Ti2NbCo9 (Cmmm), +2.4% uniaxial strain along [100] / PBEsol / average volume per atom 11.2 A^3/atom
monoclinic ordered In0.6Al0.4As (Cm, no. 8), +0.75% isotropic strain within the (001) plane / r²SCAN / average volume per atom 26.3 A^3/atom
tiemannite (HgSe) / r²SCAN / average volume per atom 29.7 A^3/atom; vs experiment: volume 28.15 Å³/atom (diffraction)
tetragonal KIn2CP (P4mm, no. 99), -2.25% isotropic strain within the (110) plane / LDA (remark: doubtful: it relaxed to a cell whose proportions differ from the given one's by over 8%) / average volume per atom 23.2 A^3/atom